First-principles data

GGA-PBEsol run on AsHSr [R3m] finished: electron effective mass = 0.34 m_e
r2SCAN+rVV10 run on FeGaIrMn [F-43m] finished: net magnetic moment μ = 1.73 μB/atom
r²SCAN run on BaAl2ZrO6 [P21/c], -2.4% biaxial strain in the (001) plane finished: directionally averaged hole effective mass (harmonic mean) = 1.472 m_e, energy relative to the unstrained structure = 9.809 meV/atom, average in-plane normal stress (+ tensile, − compressive) = -4.695 GPa
CHGNet 0.3.0 (machine-learned potential) run on AlIn2O6Ti [R3] finished: Voigt–Reuss–Hill shear modulus = 49.82 GPa, E_Hill = 133.6 GPa, C11 = 230.9 GPa, C12 = 130.8 GPa, C13 = 99.26 GPa, C33 = 167.8 GPa
optPBE-vdW run on LuAlH6 [R-3m], at 4 GPa finished: electron effective mass = 0.29 m_e
HSE06+D3 run on magnesium indium selenide [R-3m] finished: calculated min. direct gap = 1.373 eV
HSE06 run on Ruddlesden–Popper O7Sr3Ti2 [I4/mmm], +0.75% biaxial strain in the (100) plane finished: calculated bandgap = 3.42 eV [measured: unstrained O7Sr3Ti2 (I4/mmm): optical gap 3.22 eV (taken as an indirect gap, at an unstated temperature, by photocurrent spectroscopy)]
HSE06 run on CoCs5O2Se [P4/mmm] finished: largest on-site spin moment = 1.915 Bohr magnetons
r²SCAN run on CaMgRb2Sb2 [Ima2] finished: electron effective mass = 0.22 m_e
r²SCAN run on Mg2Be3Se4Te [Imm2] finished: electron effective mass = 0.42 m_e
r²SCAN run on CdGd3O [R-3m] finished: density of states within about 0.4 eV of the Fermi energy = 0.654 states/eV per atom, Voigt–Reuss–Hill shear modulus = 46.59 GPa, E_Hill = 116.6 GPa, C11 = 138.2 GPa, C12 = 48.72 GPa, C13 = 48.25 GPa
GGA-PBEsol run on Al6CoNb4Pt [P-3m1], -0.8% biaxial strain in the (0001) plane finished: calculated bandgap = 0.00 eV